crystal	space group	system	method	remark	volume [Å³ per atom]	experiment
beta-silver mercuric iodide	-	-1.2% biaxial strain in the (001) plane	PET-OMat-S (machine-learned potential)	-	40	unstrained Ag2HgI4 (I-4): volume = 36.01 Å³/atom (diffraction)
orthorhombic Ni-W-Mo compound NiWMo$_2$	Cmm2	-	EAM (force field)	doubtful: it relaxed to a cell whose proportions differ from the given one's by over 8%	15	-
tetragonal Sr$_2$SbH	P4/mmm	-	DFT-PBEsol	-	29	-
wurtzite SiGe	P6$_3$mc	-	GFN1-xTB (tight binding)	-	23	-
trigonal cobalt nickel telluride (CoNiTe$_2$)	P$\bar{3}$m1	at 10 GPa	DFT-PBE	-	17	-
bcc elemental barium	-	-	PET-OMAD-S (machine-learned potential)	-	58	volume = 62.50 Å³/atom (5 K, diffraction)
monoclinic MnCoSb$_2$As$_2$	Pm	at 4 GPa	PET-OMat-S (machine-learned potential)	-	18	-
tetragonal LuNbO$_4$ (lutetium orthoniobate)	P$\bar{4}$m2	at 12 GPa	DFT-PBEsol	doubtful	10	-
hexagonal vanadium molybdenum nitride (VMoN$_2$)	P$\bar{6}$m2	-	DFT-PBE	-	9	-
hexagonal In-Al compound InAl$_3$	P6$_3$/mmc	-	PET-OMAD-S (machine-learned potential)	-	19	-
M-yttrium orthotantalate	-	-	vdW-DF	-	13	YTaO4 (P2/c): volume = 12.22 Å³/atom (diffraction)
BaCaSn2O6	Amm2	-	TPSS	-	14	-
AuCu3-type ScIn3	Pm-3m	-	DFT-r2SCAN	-	23	volume = 22.18 Å³/atom (diffraction)
orthorhombic lithium strontium germanide (LiSr$_2$Ge$_3$)	Pnnm	-1% uniaxial strain along [010]	DFT-PBEsol	-	24	-
rhombohedral SnGe$_3$Te$_4$	R3m	-	optB88-vdW	-	31	-
tetragonal Mo-Co-Al compound MoCo$_2$Al	P4/mmm	-	PW91	-	13	-
trigonal chromium molybdenum nitride (CrMoN$_2$)	P3m1	-1% uniaxial strain along [1-100]	PET-OMat-S (machine-learned potential)	-	9	-
monoclinic zirconium tungsten vanadium silicide (ZrW$_2$VSi$_4$)	Pm	-	AM05	-	14	-
trigonal Ni-Ag-Sn compound Ni$_2$AgSn$_2$	P3m1	-	RPBE	-	18	-
tetragonal tungsten molybdenum oxide (W$_3$MoO$_{12}$)	I4mm	+2% uniaxial strain along [110]	DFT (LDA)	-	14	-
trigonal indium gallium selenide (In$_3$GaSe$_4$)	P3m1	+2% uniaxial strain along [11-20]	SevenNet-l3i5+D3(BJ) (machine-learned potential)	-	29	-
Hf2NTe	Pmm2	-	DFT-PBE	-	18	-
trigonal indium gallium antimonide (InGaSb$_2$)	P3m1	-	PW91	-	33	-
wurtzite gallium monophosphide	-	-	DFT-PBEsol	-	20	GaP (F-43m): volume = 20.24 Å³/atom (diffraction)